DFT results

Crystal  Symmetry  System  Functional  Remark  Result  experimental value
Ba2Au3Sc3O8  R32  -  GGA-PBE  -  volume 16.3 Å³/atom  -
MnSe2  Pnma  on the lattice of MnS2  GGA-PBEsol  -  magnetic moment 0.00 μB/atom  MnSe2 (P-3m1): saturation moment per atom = 1.3 μB (monolayer, film, approximate, MBE-grown on GaSe-seeded GaAs)
Li₂Be₂GeS  No. 99  -  RPBE  -  electron effective mass 0.57 m_e  -
Zr₂CTl MAX phase  -  -  revPBE  -  volume 19.0 Å³/atom  -
TaWC₂  No. 123  (100) in-plane biaxial strain of +3.6%  rev-vdW-DF2  -  density of states within about 0.2 eV of the Fermi level 0.454 states/eV per atom; mean Fermi velocity 7.311 10⁵ m/s  -
Ga₃AlP₃As  No. 160  -  GGA-PBEsol  -  volume 20.8 Å³/atom  -
4H-silicon carbide  No. 186  (101̄0) in-plane biaxial strain of -0.5%  PET-MAD-S 1.6+D3(BJ) (machine-learned potential)  -  energy relative to the unstrained cell 0.890 meV/atom; mean in-plane stress, positive in tension -2.706 GPa  -
Pt5Pd3Si8  Pm  -1% uniaxial strain along [001]  GGA-PBEsol  -  volume 14.7 Å³/atom  -
VSnS₂Se₂  -  free-standing 2D crystal, +1.5% in-plane uniaxial strain perpendicular to the shortest lattice vector  GGA-PBE  -  density of states within about 0.2 eV of the Fermi level 0.507 states/eV per atom; spin polarisation near the Fermi level 60.14 %; largest spin moment on one atom 0.913 μB; energy relative to the unstrained cell 1.499 meV/atom; uniaxial stress, positive in tension 0.931 N/m  -
Y2ScInN4  I4/mmm  -2% biaxial strain in the (110) plane  PBE0  -  theoretical smallest direct gap 2.264 eV  -
Si₂GeO₆  No. 21  -0.8% uniaxial strain parallel to [100]  PET-OMat-S+D3(BJ) (machine-learned potential)  -  volume 14.7 Å³/atom  -
WMo₇Ir₅Pt₃  No. 6  +1% uniaxial strain parallel to [001]  r2SCAN+rVV10  -  volume 14.9 Å³/atom  -
Hf2TiVSe8  Pm  -  GGA-PBE  -  formation energy -0.90 eV/atom  -
2H-tungsten disulphide  No. 194  -  rVV10  -  lowest optical phonon at the zone centre (negative if imaginary) 24.51 cm⁻¹  -
half-Heusler lithium zinc arsenide  -  -  PBEsol+D3  -  theoretical smallest direct gap 0.892 eV  band gap = 1.51 eV (300 K, optical absorption edge)
MnFe₂Co  No. 65  (100)-plane biaxial strain: +4.5%, cell clamped out of plane  PET-OMat-S (machine-learned potential)  -  energy relative to the unstrained cell 51.20 meV/atom; mean in-plane stress, positive in tension 14.99 GPa  -
MnFePtNi  No. 99  -  GGA-PBE  -  magnetic moment 1.83 μB/atom  -
PtCo3Si4  R3  -  r2SCAN+rVV10  -  density of states within about 0.2 eV of the Fermi level 0.424 states/eV per atom  -
MnFeNi₆  No. 123  (001) in-plane biaxial strain of +0.8%  WC  -  theoretical band gap 0.00 eV  -
Mo₂ReS₅Se  -  free-standing 2D crystal, both in-plane lattice constants changed by +1.6%  GGA-PBEsol  doubtful  density of states within about 0.2 eV of the Fermi level 0.322 states/eV per atom  -
In₂SeS  No. 156  ordered P3m1 structure with 17% unlike-atom pairs  PBE+D3(BJ)  -  density 5.100 g/cm³; mean distance to the nearest neighbour 2.598 Å; lattice constant a 3.959 Å; lattice constant c 32.69 Å  -
Bi₂Te₂Se  -  free-standing 2D crystal, both in-plane lattice constants changed by +1%  HSE06@PBE  -  theoretical band gap 1.41 eV  -
W₂MoS₃Se₃  -  free-standing 2D crystal, +2.4% in-plane uniaxial strain perpendicular to the shortest lattice vector  r2SCAN meta-GGA  -  energy relative to the unstrained cell 6.591 meV/atom; uniaxial stress, positive in tension 2.890 N/m  -
In₃GaScN₅  No. 160  -  GGA-PBE  -  electron effective mass 0.09 m_e  -
zinc-blende hafnium monocarbide  -  +1.2% uniaxial strain parallel to [111]  SevenNet-l3i5+D3(BJ) (machine-learned potential)  -  lowest optical phonon at the zone centre (negative if imaginary) 480.1 cm⁻¹  -
Sr₂ZrTiO₆  No. 87  +3.6% shear, axes [100] and [001]  GGA-PBEsol  -  energy relative to the unstrained cell 3.358 meV/atom; shear stress 2.796 GPa  -
NaBiSeTe  No. 160  -  HSE06@PBE  -  theoretical smallest direct gap 1.972 eV  -
CdHgZn₂Te₄  No. 8  +2% uniaxial strain parallel to [010]  GGA-PBE  -  volume 33.2 Å³/atom  -
Co₄Ni₃Cu  No. 47  +3% uniaxial strain parallel to [010]  DFT-LDA  -  theoretical band gap 0.00 eV  -
rock-salt vanadium monoxide  -  -  AM05  -  magnetic moment 0.00 μB/atom  -
monoclinic hafnium dioxide  -  -  GW (G0W0@PBE)  -  theoretical band gap 5.71 eV  band gap = 6.0 eV (monoclinic, approximate)
La₂FeAlO₆  No. 148  (0001)-plane biaxial strain: +1%, cell clamped out of plane  MACE-MPA-0 (machine-learned potential)  -  energy relative to the unstrained cell 2.994 meV/atom; mean in-plane stress, positive in tension 3.985 GPa  -